Simulation summary

Within PBE, monoclinic Si6CSn3Ge2 (Cm, no. 8) is found to have a formation energy of 0.30 eV/atom.

Within r2SCAN, a sheet of HfPt3Se4Te4 (P3m1) (1 layer) (remark: doubtful: it includes the strain energy of another functional's geometry) is found to have a formation energy of -0.55 eV/atom.

In experiments on LaPb3 (Pm-3m), the formation enthalpy is -229.3 kJ/mol (300 K, direct isoperibol calorimetry). AuCu3-type LaPb3 was studied in rev-vdW-DF2, where its formation energy equals -0.44 eV/atom.

rhombohedral InGaPAs (R3m, no. 160) was studied in MACE-MPA-0 (machine-learned potential), where its formation energy equals -0.30 eV/atom.

Within PBE+D3(BJ), rhombohedral ordered Cd0.5Zn0.5O (R3m, no. 160) (remark: doubtful: it includes the strain energy of another functional's geometry) is found to have a formation energy of -1.17 eV/atom.

Within PBEsol, hexagonal NbVN2 (P-6m2, no. 187) is found to have a formation energy of -1.27 eV/atom.

MoSeS (C2/m) was studied in r2SCAN (remark: doubtful: it includes the strain energy of another functional's geometry), where its formation energy equals -0.85 eV/atom.

rhombohedral GeBiSbTe4 (R3m, no. 160) was studied in r2SCAN+rVV10 (remark: doubtful: it includes the strain energy of another functional's geometry), where its formation energy equals -0.15 eV/atom.

monoclinic Al5Ga3Te3Se3S2 (Pm, no. 6) was studied in LDA (remark: doubtful: it includes the strain energy of another functional's geometry), where its formation energy equals -0.55 eV/atom.

Within PBE, orthorhombic Ca12Bi2PSb3O3 (Fmm2, no. 42) (remark: doubtful: it includes the strain energy of another functional's geometry) is found to have a formation energy of -1.58 eV/atom.

Within PET-MAD-S 1.6 (machine-learned potential), tetragonal Rb2AgSbI6 (P4/mmm, no. 123) is found to have a formation energy of -1.02 eV/atom.

Within PBEsol, YSc4N5 (C2/m) is found to have a formation energy of -2.01 eV/atom.

Within r2SCAN, orthorhombic AgCuS (silver copper sulfide) (Cmcm, no. 63) is found to have a formation energy of -0.19 eV/atom.

Within PBE, rhombohedral InAlO3 (R3c, no. 161) is found to have a formation energy of -2.20 eV/atom.

Hf2ZrTiS8 (P2/m) was studied in r2SCAN+D3(BJ), where its formation energy equals -1.80 eV/atom.

Within PBE, tetragonal LaSi2NbO8 (I-4m2, no. 119) is found to have a formation energy of -2.79 eV/atom.